Task: estimate the r²SCAN result for orthorhombic ordered Sn$_{0.6}$Si$_{0.2}$Ge$_{0.2}$ in Imma.
Answer: crystallographic density D$_x$ 5.174 g cm⁻³, average nearest-neighbor distance 2.620 angstrom, a-axis lattice constant 4.330 angstrom, lattice parameter b 4.364 angstrom, c-axis lattice parameter 31.04 angstrom and average distance from Si to its 4 nearest neighbors 2.571 angstrom

Task: estimate the GGA-PBEsol result for monoclinic Na$_2$AgTl$_3$S$_6$ in C2/m.
Answer: crystallographic density D$_x$ 6.273 g cm⁻³, average nearest-neighbor distance 2.666 angstrom, a-axis lattice constant 6.785 angstrom, lattice parameter b 11.54 angstrom, c-axis lattice parameter 6.850 angstrom and conventional unit-cell parameter β 108.8 degrees

Q: What does r²SCAN give for monoclinic CoIrPt$_4$Al$_8$ in C2/m?
A: The crystallographic density D$_x$ is 9.951 g cm⁻³, the average nearest-neighbor distance is 2.523 angstrom, the a-axis lattice constant is 13.86 angstrom, the lattice parameter b is 4.198 angstrom, the c-axis lattice parameter is 7.266 angstrom and the conventional unit-cell parameter β is 100.0 degrees.

Q: What does GGA-PBEsol give for tetragonal KNaTl$_2$Cl$_8$ in I-4?
A: The crystallographic density D$_x$ is 3.714 g cm⁻³, the average nearest-neighbor distance is 2.554 angstrom, the a-axis lattice constant is 6.728 angstrom, the c-axis lattice parameter is 14.90 angstrom, the average distance from K to its 8 nearest neighbors is 3.154 angstrom and the average distance from Na to its 8 nearest neighbors is 3.040 angstrom.

Q: What does r²SCAN give for PdAs2 in Pa-3?
A: The crystallographic density D$_x$ is 7.774 g cm⁻³, the average nearest-neighbor distance is 2.454 angstrom, the a-axis lattice constant is 6.027 angstrom and the ⟨d$_{NN}$⟩ for As is 2.423 angstrom.
In experiments on it, the density is 7.9 g/cm³ and a = 5.983 Å (X-ray diffraction).

Task: estimate the r²SCAN result for orthorhombic ordered Mo$_{1.5}$W$_{1.5}$Al$_4$ in Amm2.
Answer: crystallographic density D$_x$ 8.228 g cm⁻³, average nearest-neighbor distance 2.689 angstrom, a-axis lattice constant 4.535 angstrom, lattice parameter b 4.536 angstrom, c-axis lattice parameter 20.70 angstrom and average distance from W to its 14 nearest neighbors 2.878 angstrom

Task: estimate the r²SCAN result for triclinic Ta$_8$Ag$_3$Au in P1.
Answer: crystallographic density D$_x$ 15.24 g cm⁻³, average nearest-neighbor distance 2.762 angstrom, a-axis lattice constant 5.490 angstrom, lattice parameter b 6.803 angstrom, c-axis lattice parameter 7.126 angstrom and average distance from Au to its 14 nearest neighbors 3.063 angstrom

Q: What does GGA-PBEsol give for orthorhombic YSnSi in Fdd2?
A: The crystallographic density D$_x$ is 5.577 g cm⁻³, the average nearest-neighbor distance is 2.760 angstrom, the average distance from Si to its 3 nearest neighbors is 2.679 angstrom and the average distance from Sn to its 3 nearest neighbors is 2.679 angstrom.

Task: estimate the r²SCAN result for TiV3In2 in Amm2.
Answer: crystallographic density D$_x$ 7.241 g cm⁻³, average nearest-neighbor distance 2.665 angstrom, a-axis lattice constant 4.578 angstrom, lattice parameter b 4.575 angstrom, c-axis lattice parameter 9.423 angstrom and average distance from V to its 4 nearest neighbors 2.565 angstrom

Q: What does GGA-PBEsol give for triclinic K$_4$AsP$_3$H$_4$ in P1?
A: The crystallographic density D$_x$ is 1.846 g cm⁻³, the average nearest-neighbor distance is 1.872 angstrom, the a-axis lattice constant is 6.058 angstrom, the lattice parameter b is 6.377 angstrom, the c-axis lattice parameter is 8.204 angstrom and the ⟨d$_{NN}$⟩ for P is 1.464 angstrom.

Task: estimate the HSE result for tetragonal Sr$_2$MoWO$_8$ in I-4m2.
Answer: crystallographic density D$_x$ 4.740 g cm⁻³, average nearest-neighbor distance 1.897 angstrom, a-axis lattice constant 7.709 angstrom, c-axis lattice parameter 6.874 angstrom, average distance from W to its 4 nearest neighbors 1.778 angstrom and average distance from Mo to its 4 nearest neighbors 1.758 angstrom

Q: What does r²SCAN give for rhombohedral Ba$_4$Pd$_2$Au in R-3m?
A: The crystallographic density D$_x$ is 6.732 g cm⁻³, the average nearest-neighbor distance is 3.355 angstrom, the a-axis lattice constant is 5.488 angstrom, the c-axis lattice parameter is 27.21 angstrom and the average distance from Ba to its 5 nearest neighbors is 3.366 angstrom.